Simulation summary

Within PBE, copper gallium oxide (CuGaO₂) (No. 65) (starting from Cmmm polymorph 1) (remark: doubtful) is found to have a DOS near EF (about ±0.2 eV) of 0.263 states/eV per atom.

An ultrathin sheet of InGaS₂ (with the lattice vectors of InGaSe₂) was studied in revTPSS (remark: doubtful), where its ionization potential equals 6.26 eV.

Within PET-MAD-S 1.6 (machine-learned potential), γ-Ca2SiO4 (Pnma) is found to have a mean atomic volume of 13.7 Å^3/atom. When Ca2SiO4 (Pnma) is measured, the volume is 14.02 Å³/atom (diffraction).

pyrochlore lutetium titanate (4 GPa) was studied in HSE03, where its calculated energy gap equals 3.98 eV.

In₂AlNP₂ (No. 156) was studied in PBE (remark: doubtful: it includes the strain energy of another functional's geometry), where its ΔHf equals -0.14 eV atom⁻¹.

Within PBE, NbWSe₂Te₂ (No. 187) is found to have a DOS near EF (about ±0.2 eV) of 0.564 states/eV per atom.

Al4P3As (Pm) was studied in LDA (remark: doubtful: it includes the strain energy of another functional's geometry), where its ΔHf equals -0.56 eV atom⁻¹.

Within PBE, SnSi₇C₈ (No. 6) is found to have an a of 5.472 angstrom, a b-axis lattice constant of 3.152 angstrom, a unit-cell parameter c of 10.36 angstrom, a crystal density of 3.825 g/cm3, a mean distance to the closest neighbouring atom of 1.904 angstrom and an interaxial angle β in the conventional cell of 90.00 °.